Simulation summary

[r2SCAN] YbIn2 in P63/mmc: average volume per atom = 26.2 Å³/atom
[r²SCAN+U] Ba2VO4 in I4/mmm: average volume per atom = 15.2 Å³/atom
[r²SCAN+U] Ni3O4 in Cmmm: average volume per atom = 9.9 Å³/atom
[r²SCAN+rVV10] AuSb2F12 in P-1: average volume per atom = 13.9 Å³/atom
[r²SCAN+U] SrMoSiO5 in C2/c: average volume per atom = 12.8 Å³/atom
[r2SCAN] PbFCl-type barium hydride chloride: average volume per atom = 23.4 Å³/atom; vs measured: volume 23.29 Å³/atom (diffraction)
[r2SCAN] CdGe2O5 in P-1: average volume per atom = 11.2 Å³/atom
[r²SCAN+U] Sr2CoSbO6 in C2/m: average volume per atom = 12.4 Å³/atom
[r²SCAN+rVV10] BaBi2F12 in P-1: average volume per atom = 14.3 Å³/atom
[r²SCAN+U] Ag2MnTeO6 in R3: average volume per atom = 12.8 Å³/atom
[r²SCAN+rVV10] Rh3Te8 in R-3: average volume per atom = 24.5 Å³/atom
[r2SCAN] Bi2Cu(SeO3)4 in P21/c: average volume per atom = 15.3 Å³/atom
[r²SCAN+rVV10] Er(OH)2Cl in P21/m: average volume per atom = 11.3 Å³/atom; vs measured: volume 11.92 Å³/atom (140 K, diffraction)
[r²SCAN+rVV10] Fe2P-type barium dichloride: average volume per atom = 28.8 Å³/atom; vs measured: BaCl2 (Fm-3m): volume 32.95 Å³/atom (diffraction)
[r²SCAN+U] K2NaFeF6 in Fm-3m: average volume per atom = 14.3 Å³/atom
[r2SCAN] rock-salt zinc monoselenide: average volume per atom = 18.8 Å³/atom; vs measured: ZnSe (F-43m): volume 22.76 Å³/atom (diffraction)